r²SCAN predicts that monoclinic Bi₂S₅Sn₂ (space group Cm) has a mean atomic volume of 27.2 A^3/atom.
r2SCAN+rVV10 predicts that trigonal MoS₈Sn₂Te (space group P3m1) has a mean atomic volume of 21.8 A^3/atom.
HSE06 gives YAlCO (space group R-3m) a mean atomic volume of 13.3 A^3/atom.
HSE06 gives tetragonal Ru₃TaTi₂ (space group P4/mmm) a mean atomic volume of 14.7 A^3/atom.
GFN1-xTB (tight binding) predicts that rhombohedral ordered Si₀.₁₂₅Ge₀.₈₇₅ (space group R3) has a mean atomic volume of 22.2 A^3/atom.
GGA-PBEsol gives monoclinic Cs₄H₄SSe₃ (space group Cm) a mean atomic volume of 31.7 A^3/atom.
CHGNet 0.3.0 (machine-learned potential) gives Ta5NbC4 (space group P4/m) (at 6 GPa) a mean atomic volume of 12.2 A^3/atom.
SevenNet-0 (machine-learned potential) gives rhombohedral F₆MgPb (space group R-3) a mean atomic volume of 15.5 A^3/atom. Experimentally, it has a volume of 13.88 Å³/atom (diffraction).